Simulation summary

At the HISS+SOC level, 2H-BaNiO3 (space group P63/mmc) (-1% uniaxial strain along [0001]) shows a calculated band gap of 4.0 eV.

According to HSE06, Ta4Nb2Mo3W3 (space group I4/mmm, tetragonal) has a calculated band gap of 0.0 eV.

At the PBEsol level, GaAsS3Se (space group P1, triclinic) shows a calculated band gap of 1.1 eV.

According to SG4, VTa2NbC4 (space group Pmmm, orthorhombic) has a calculated band gap of 0.0 eV.

According to r2SCAN, rutile GeO2 (uniaxially strained by +2% along [001], zero transverse strain) has a calculated band gap of 2.0 eV. When unstrained GeO2 (rutile, P42/mnm) is measured, the band gap is 4.68 eV (10 K, optical absorption).

According to HSE06+D3(BJ), In3GaSe2S2 (space group R3m, rhombohedral) (under 3 GPa) has a calculated band gap of 1.6 eV.

According to HSE06, ZnO (space group P3m1) has a calculated band gap of 2.4 eV. In experiments on ZnO (phase not stated), the band gap is 3.2 eV (probably optical gap).

At the vdW-DF2 level, AlCl3 (space group R-3, rhombohedral) (under 3 GPa) shows a calculated band gap of 5.0 eV.